Calculated properties

In4Al2NAs5 in P3m1, -3% biaxial strain parallel to (0001) by N12 -> volume 23 Å³/atom
SiI3At in Pmn21 by r²SCAN+D3(BJ) -> volume 44 Å³/atom
C18H10Cl2O2S2 in P-1, under 8 GPa pressure by HSE06+D3 -> volume 9 Å³/atom; vs expt.: C18H10Cl2O2S2 (P-1) at ambient pressure: volume = 11.20 Å³/atom (130 K, diffraction)
SrSc2InGe in I4mm by r2SCAN -> volume 27 Å³/atom
Ni4InSn2Sb in I4/mmm by PBEsol -> volume 17 Å³/atom
LaYNi4Ga2 in P-6m2, +1.2% biaxial strain parallel to (0001) by HSE06 -> volume 17 Å³/atom
ordered Mg0.5Hg0.5Se in P1 by PBEsol -> volume 27 Å³/atom
C6H10Cl4N4Pt in P-1, under 1.5 GPa pressure by PET-OMAD-S+D3(BJ) (machine-learned potential) -> volume 11 Å³/atom; vs expt.: C6H10Cl4N4Pt (P-1) at ambient pressure: volume = 12.77 Å³/atom (293 K, diffraction)
U3Si in I4/mcm by r2SCAN -> volume 19 Å³/atom; vs expt.: volume = 19.77 Å³/atom (diffraction)
BiSF in Pnma by rev-vdW-DF2 -> volume 19 Å³/atom
GaBiSe2 in R-3m by MACE-MPA-0 (machine-learned potential) -> volume 28 Å³/atom
VRu3O8 in C2/m, under 5 GPa pressure by PBEsol -> volume 10 Å³/atom
NiSeO3 in Pnma by r2SCAN (remark: not the ground state) -> volume 11 Å³/atom
TcPt3O6 in Cmmm, -1.5% biaxial strain parallel to (010) by PBEsol -> volume 11 Å³/atom
ordered CaZr0.5Ti0.5O3 in P4/mmm by MACE-MPA-0+D3(BJ) (machine-learned potential) -> volume 13 Å³/atom
ordered Sr0.5Ca0.5AuSn in P-3m1 by r2SCAN -> volume 26 Å³/atom